Crystal & Space group & Case & Theory & Volume [Å³/atom] & experiment \\
\hline
wurtzite aluminum arsenide & - & - & DFT-PBEsol & 22.9 & AlAs (F-43m): volume 22.67 Å³/atom (diffraction) \\
GaPtLi2 & F-43m & - & DFT-r2SCAN & 13.6 & volume 13.97 Å³/atom (diffraction) \\
LiCNS & P6_3mc & - & DFT-PBEsol & 20.3 & - \\
PdNi2PtGe2Si2 & Pm & - & DFT-PBEsol & 13.9 & - \\
spinel FeCr2S4 & Fd-3m & at 2.5 GPa & PET-OMat-S (machine-learned potential) & 17.0 & FeCr2S4 (Fd-3m) at ambient pressure: volume 17.83 Å³/atom (diffraction) \\
BeGeP2 & R3m & - & MACE-MPA-0 (machine-learned potential) & 17.7 & - \\
Ba2PSbSe6 & Fm-3m & - & MACE-MPA-0 (machine-learned potential) & 28.4 & - \\
Al2GaScN4 & Pm & - & DFT-PBEsol & 11.6 & - \\
Ga7P2As5 & R3m & - & DFT (LDA) & 21.7 & - \\
Hf8C3N3 & C2/m & +1% biaxial strain in the (001) plane & DFT-PBEsol & 13.6 & - \\
Mg5S2Se2Te & I-4m2 & - & PET-OMAD-S+D3(BJ) (machine-learned potential) & 25.0 & - \\
SnZrSr2O6 & Fm-3m & - & DFT-PBE & 14.2 & - \\
Be3HgS3Se & P3m1 & - & SevenNet-0 (machine-learned potential) & 17.3 & - \\
Al3GaN4 & C2/m & +1% biaxial strain in the (001) plane & SevenNet-0+D3(BJ) (machine-learned potential) & 10.1 & - \\
NbTa2C3 & P3 & - & SevenNet-l3i5 (machine-learned potential) & 12.1 & - \\
Ge2Ga2Te5 & P-3m1 & -2% biaxial strain in the (0001) plane & rev-vdW-DF2 & 26.6 & - \\